Within PBEsol, the (110) surface plane of SbVSe4 [Imma, no. 74] (5.2 Å film) is found to have a mean nearest-neighbour distance of 2.391 Å, a distance between the top and bottom atomic planes of the slab of 3.123 Å and a shortest interatomic distance of 2.309 Å.
Li2In2TaNb3N8 [C222, no. 21] was studied in PBE (remark: doubtful: it includes the strain energy of another functional's geometry), where its mixing energy relative to LiInTa2N4 and LiInNb2N4 in the I-4m2 structure equals -15.27 meV per atom.
Within PBEsol, the (110) surface of Ag2Cu2Al [I4mm] (6.3 Å film) is found to have a mean nearest-neighbour distance of 2.530 Å, a distance between the top and bottom atomic planes of the slab of 4.486 Å and a shortest interatomic distance of 2.420 Å.
Within PBEsol, PbCd5S5Te [Cm] (remark: doubtful) is found to have a hole effective mass mh* harmonically averaged over directions of 0.695 m_e.
A sheet of Al2TeSe [R3m] (2 layers) was studied in PET-OMAD-S+D3(BJ) (machine-learned potential), where its cleavage energy equals 0.4 J/m^2.
Within PBE, Pt2GeCO2 [Pc, no. 7] (remark: doubtful: it includes the strain energy of another functional's geometry) is found to have a heat of formation of -0.3 eV/atom.
Within PBE, V_{Ta}⁰ (site 2 of 2) in CaZrTa2O8 [C2, no. 5] (24-atom cell, from the pure elements) (remark: doubtful: it includes the strain energy of another functional's geometry) is found to have a formation enthalpy of 16.1 eV.
Within MACE-MPA-0 (machine-learned potential), NiAgCu2 [P-3m1, no. 164] is found to have a bulk elastic modulus of 118 GPa.
Within PBEsol, the (10-11) surface plane of CaAl2Ge2 [P-3m1, no. 164] (13.0 Å film) is found to have a vacuum work function of 4.2 eV.
V_{Fe}⁰ in alpha-BiFeO3 (40-atom cell) was studied in PBEsol, where its net spin magnetisation per cell equals 2 μB and its largest local magnetic moment (spin contribution) equals 3.409 μB.
Within PBEsol, the (11-20) surface of ScAlN2 [P3m1] (10.0 Å film) is found to have a mean nearest-neighbour distance of 1.905 Å, a distance between the top and bottom atomic planes of the slab of 8.587 Å and a shortest interatomic distance of 1.811 Å.
Within PBE, the (100) surface plane of In2AlSb2As [Imm2, no. 44] (8.8 Å film) (remark: doubtful: it includes the strain energy of another functional's geometry) is found to have a surface formation energy of 0.4 J/m^2.
Within PBEsol, Al3InAsSb3 [R3m, no. 160] (remark: doubtful) is found to have an εs of 15.
Y_{Zr} in a sheet of ZrSeTe (25% Y) was studied in PBEsol, where its vacuum work function equals 5.5 eV.
I_{Se} (site 5 of 7) in Sn4SSe7 [P3m1, no. 156] (1 in 21) was studied in PBE+D3(BJ), where its a equals 3.839 Å, its lattice parameter c equals 24.21 Å, its average bond length at the dopant site (3 nearest neighbors) equals 3.079 Å and its volume change per atom equals 2.342 %.
Within PBEsol, S_{i}⁰ in YPbPS [P4/mmm, no. 123] (32-atom cell) is found to have a N(E) within ~0.4 eV of EF of 0.084 states/eV per atom.
Within r2SCAN, HfTiN2 [P4/mmm] is found to have a volume per atom of 11 Å³/atom.
Within MACE-MPA-0 (machine-learned potential), the (11-20) surface of NiTeSe [P3m1] (9.2 Å film) is found to have a surface formation energy of 0.6 J/m^2.
Within PBE+D3(BJ), the (100) surface plane of AgCuIn4 [I422, no. 97] (6.9 Å film) is found to have a vacuum work function of 4.0 eV.
Within PBE, TaTiC2 [P4/mmm, no. 123] is found to have a N(E) within ~0.2 eV of EF of 0.296 states/eV per atom and an average vF of 6.958 10⁵ m/s.
A neutral S vacancy (site 4 of 4) in SiGe3S4Se4 [P1] (36-atom cell) was studied in LDA, where its average outward breathing displacement of the defect's nearest neighbours equals -0.320 Å and its maximum host-atom displacement equals 0.572 Å.
Within HSE06@PBE, MgCdZn2O4 [P3m1, no. 156] is found to have a calculated direct band gap of 2.032 eV.
Within MACE-MPA-0 (machine-learned potential), the (10-10) surface plane of ZnO (11.4 Å film) is found to have a surface formation energy of 0.9 J/m^2.
Within MACE-MPA-0 (machine-learned potential), Ba2ZrTaO6 [Fm-3m, no. 225] is found to have a transverse elastic wave velocity in the polycrystal of 3.222 km/s and a Debye temperature ΘD from the average sound velocity of 435.8 K.
Within PBEsol, Sc3AlN4 [C2/m, no. 12] is found to have a calculated direct band gap of 1.311 eV.
AgF [Pm-3m] was studied in PBE (remark: doubtful), where its N(E) within ~0.4 eV of EF equals 0.122 states/eV per atom.
Within vdW-DF-C09, a neutral N vacancy (site 5 of 6) in GaAl7N6P2 [P1] (32-atom cell, from the pure elements) (remark: doubtful: it includes the strain energy of another functional's geometry) is found to have a formation enthalpy of 4.2 eV.
α-Sn [Fd-3m] was studied in revPBE, where its volume per atom equals 38 Å³/atom. Experimentally, it has a volume of 34.19 Å³/atom (diffraction).
Within PET-OMat-S+D3(BJ) (machine-learned potential), an isolated sheet of Bi2Sb4Se6Te3 [C2/m, no. 12] (2 layers) is found to have a cleavage energy of 0.4 J/m^2.
V_{O}⁰ (next to 6 Zn) in MgZn3O4 [Pm-3m, no. 221] (32-atom cell, from the pure elements) was studied in r2SCAN (remark: doubtful: it includes the strain energy of another functional's geometry), where its formation enthalpy equals 4.7 eV.
Within PW91, BaCa2PbO [P4/mmm] (remark: doubtful: it includes the strain energy of another functional's geometry) is found to have a mixing energy relative to Ba3PbO and Ca3PbO in the Pm-3m structure of 93.03 meV per atom.
Within PBE, the (100) surface plane of rutile IrO2 (6.7 Å film) is found to have a vacuum work function of 6.3 eV.